Simulation summary

1. Mg$_2$AgSn$_2$ in No. 141: SevenNet-0 (machine-learned potential) (remark: doubtful: it relaxed to a cell whose proportions differ from the given one's by over 8%) G$_{Hill}$ 3.32 GPa, VRH Young's modulus 9.72 GPa, second-order elastic constant C$_{11}$ 54.89 GPa, second-order elastic constant C$_{12}$ 31.44 GPa, second-order elastic constant C$_{13}$ 42.46 GPa, second-order elastic constant C$_{33}$ 44.87 GPa
2. In$_3$AlN$_4$ in No. 6, biaxial ε$_∥$ = +1.5%, (001) plane: LAK harmonic mean of the directional hole effective masses 0.357 m₀
3. SnPbGe2 in R3m, +0.5% uniaxial strain along [0001]: PBE lattice constant a 4.462 Å, c 21.99 Å, volumetric mass density 6.192 g/cc, mean nearest-neighbor separation 2.717 Å, shortest Pb–neighbor distance in the first coordination shell 2.754 Å, maximum first-shell bond length around lead 2.785 Å
4. Cs$_6$Mn$_2$O$_7$ in No. 14: PBE+U enthalpy of formation -1.71 eV atom⁻¹
5. InGaSSe, ultrathin sheet, in-plane uniaxial ε = +2.4%, ⊥ shortest lattice translation: HSE06@PBE (remark: doubtful) EA 4.58 eV
6. VFe$_2$Al in No. 225: PBEsol (remark: doubtful) near-Fermi-level density of states (DOS, window half-width ≈ 0.2 eV) 0.096 states/eV per atom
7. CdSiN$_2$ in No. 156: PET-OMAD-S (machine-learned potential) volume per atom 12.0 Å³/atom
8. hcp magnesium: PBEsol lowest zone-center optical phonon frequency (negative if imaginary) 128.7 1/cm
9. InGaN2 in P3m1, -1% uniaxial strain along [0001]: GLLB-SC harmonic mean of the directional hole effective masses 0.261 m₀
10. NbMnB$_4$ in No. 47: PBE net magnetization 0.00 Bohr magnetons per atom
11. cobalt diantimonide (CoSb$_2$) in No. 205: MACE-MPA-0 (machine-learned potential) volume per atom 20.2 Å³/atom
12. KLiMoN2 in P-4m2: PBE volume per atom 16.7 Å³/atom
13. NaLiTiMoO$_6$ in No. 146: PBE calculated band-gap energy 2.41 eV
14. MgZnO$_2$ in No. 8, Cm atomic arrangement: r²SCAN calculated band-gap energy 2.39 eV [lab value: Mg0.5Zn0.5O (alloy): band gap = 4.5 eV (film)]
15. W$_3$MoO$_{12}$ in No. 107, -1.6% strain applied along the [110] axis: PBEsol E(ε) − E(0) 2.514 meV/atom, longitudinal stress in uniaxial tension (+) or compression (−) -3.461 GPa
16. CuPt-ordered InGaP$_2$, biaxial ε$_∥$ = +1.5%, (0001) plane: PBEsol electron band mass 0.08 m₀ [lab value: InGaP2 (partially ordered, R3m): electron mass = 0.08 m_e (film, from linear shift of interface free-electron to acceptor line in GaAs/InGaP2 heterostructure, magneto-photoluminescence)]
17. BaIn2Te4, sheet, on the lattice of BaBi2Te4: r²SCAN electron band mass 0.33 m₀
18. AuGa$_4$ in No. 68: PET-OMat-S (machine-learned potential) K$_0$ 59 GPa
19. NbW$_2$MoSe$_8$ in No. 44, biaxial ε$_∥$ = +0.75%, (010) plane: GFN1-xTB (tight binding) near-Fermi-level density of states (DOS, window half-width ≈ 0.4 eV) 0.317 states/eV per atom, E(ε) − E(0) 1.150 meV/atom, mean in-plane normal stress in the tension-positive convention 1.220 GPa
20. layered perovskite Li$_2$La$_2$Ti$_3$O$_{10}$, biaxial ε$_∥$ = -1%, (110) plane: PBEsol lattice constant a 3.829 Å, c 25.99 Å, volumetric mass density 5.188 g/cc, mean nearest-neighbor separation 1.970 Å, shortest Ti–neighbor distance in the first coordination shell 1.767 Å, maximum first-shell bond length around titanium 1.955 Å [lab value: unstrained Li2La2Ti3O10 (I4/mmm): a = 3.83, c = 26.56 Å (powder X-ray diffraction)]
21. gallium phosphide (GaP): PBE+SOC volume per atom 20.9 Å³/atom [lab value: volume = 20.24 Å³/atom (diffraction)]
22. HfSTe in No. 164, cell parameters taken from MoSTe: r²SCAN calculated band-gap energy 0.00 eV
23. Na4SrS2F2 in P4/mmm: LDA (remark: doubtful) harmonic mean of the directional hole effective masses 1.744 m₀
24. SiSe2 in C2, +2% biaxial strain in the (001) plane, other dimensions held: PBEsol harmonic mean of the directional hole effective masses 1.162 m₀, E(ε) − E(0) 4.565 meV/atom, mean in-plane normal stress in the tension-positive convention 1.229 GPa